crystal; symmetry; system; measured; method; remark; result
HgZn₄S₅; I4̄m2; -; -; DFT (LDA); -; minimum optical phonon frequency ω_min at the Γ point (imaginary modes negative) 32.08 cm-1
In₂SeS; P6₃mc; -; -; PBE+D3(BJ); -; minimum optical phonon frequency ω_min at the Γ point (imaginary modes negative) 19.77 cm-1
AlB₂; P6/mmm; +2.25% biaxial strain in the (10-10) plane, other dimensions held; -; DFT-PBEsol; -; minimum optical phonon frequency ω_min at the Γ point (imaginary modes negative) 250.3 cm-1
L10 NiCu; -; +4.5% biaxial strain in the (100) plane, other dimensions held; -; PET-OMAD-S (machine-learned potential); -; minimum optical phonon frequency ω_min at the Γ point (imaginary modes negative) 157.8 cm-1
Pb₄TeSe₃; Pm3̄m; -2.4% uniaxial strain along [111]; -; DFT-PBE; -; minimum optical phonon frequency ω_min at the Γ point (imaginary modes negative) -30.03 cm-1
Cd₂PI; R3m; +1.5% biaxial strain in the (0001) plane; -; PBE+D3(BJ); -; minimum optical phonon frequency ω_min at the Γ point (imaginary modes negative) 34.06 cm-1
ScAsO₄; I4̄; -; -; DFT-r2SCAN; -; minimum optical phonon frequency ω_min at the Γ point (imaginary modes negative) 63.10 cm-1
Ga₂Al₃N₂As₃; Cm; -; -; PET-OMat-S (machine-learned potential); -; minimum optical phonon frequency ω_min at the Γ point (imaginary modes negative) 81.34 cm-1
TiS₂; P6₃/mmc; -0.5% uniaxial strain along [0001]; -; rVV10; -; minimum optical phonon frequency ω_min at the Γ point (imaginary modes negative) 25.37 cm-1
Pt2ZnAg; P4/mmm; -3% biaxial strain in the (001) plane; -; MACE-MPA-0 (machine-learned potential); -; minimum optical phonon frequency ω_min at the Γ point (imaginary modes negative) 88.79 cm-1
rutile SnO2; P42/mnm; +1% biaxial strain in the (001) plane; -; MACE-MPA-0 (machine-learned potential); -; minimum optical phonon frequency ω_min at the Γ point (imaginary modes negative) 120.7 cm-1
ZrO₂; P4₂/nmc; -; "electronic permittivity 4.9 (tetragonal, average over directions); ZrO2 (baddeleyite, P21/c): size of the birefringence 0.07 (greatest minus least index); ZrO2 (tetragonal, P42/nmc): refractive index 2.05 (film, visible region, approximate)"; DFT-PBEsol; -; "minimum optical phonon frequency ω_min at the Γ point (imaginary modes negative) 117.5 cm-1; direction-averaged optical dielectric constant 5.594; direction-averaged n(0) 2.365; double refraction (n_e − n_o) -0.126"
MgZnGe₂O₆; R3; -; -; rigid-ion Morse (force field); -; minimum optical phonon frequency ω_min at the Γ point (imaginary modes negative) 168.8 cm-1
BaSrNb₂O₆; P4/mmm; -; -; SevenNet-l3i5 (machine-learned potential); -; minimum optical phonon frequency ω_min at the Γ point (imaginary modes negative) 58.81 cm-1
Ta₄CN; P3̄; -; -; PET-OMat-S (machine-learned potential); -; minimum optical phonon frequency ω_min at the Γ point (imaginary modes negative) 76.60 cm-1
K₂ClBr; R3̄m; +1.5% biaxial strain in the (0001) plane; -; PET-OMat-S (machine-learned potential); -; minimum optical phonon frequency ω_min at the Γ point (imaginary modes negative) 75.99 cm-1
AuNi₆Al; P4/mmm; -; -; EAM (force field); -; minimum optical phonon frequency ω_min at the Γ point (imaginary modes negative) 102.5 cm-1
MnCo₇; P4/mmm; -; -; PET-OMat-S (machine-learned potential); -; minimum optical phonon frequency ω_min at the Γ point (imaginary modes negative) 141.2 cm-1
WS₂; P6₃/mmc; -1.5% uniaxial strain along [1-100]; "unstrained WS2 (3R, R3m): electronic permittivity 19 (in the basal plane, 298 K, derived from reflectance at 0.83 um); unstrained WS2 (layered, uniaxial, P63/mmc): refractive index 2.44 (at 1550 nm, along c, spectroscopic ellipsometry)"; PBE+D3(BJ); -; "minimum optical phonon frequency ω_min at the Γ point (imaginary modes negative) 30.01 cm-1; direction-averaged optical dielectric constant 11.58; direction-averaged n(0) 3.402"
Ni5Ge2Al3; P4/mmm; -; -; PET-OMat-S (machine-learned potential); -; minimum optical phonon frequency ω_min at the Γ point (imaginary modes negative) 56.59 cm-1
Nb₃VO₈; C222; -; -; SevenNet-0 (machine-learned potential); doubtful: it relaxed to a cell whose proportions differ from the given one's by over 8%; minimum optical phonon frequency ω_min at the Γ point (imaginary modes negative) 41.42 cm-1
CuAlCr₄S₈; F4̄3m; -; -; DFT-PBE; -; minimum optical phonon frequency ω_min at the Γ point (imaginary modes negative) 120.1 cm-1
GeS; -; 2D sheet, +1.5% uniaxial strain along a shortest lattice vector; -; DFT-r2SCAN; -; minimum optical phonon frequency ω_min at the Γ point (imaginary modes negative) 99.08 cm-1
SiGe; P3m1; +2% biaxial strain in the (10-10) plane; -; rVV10; -; minimum optical phonon frequency ω_min at the Γ point (imaginary modes negative) 64.51 cm-1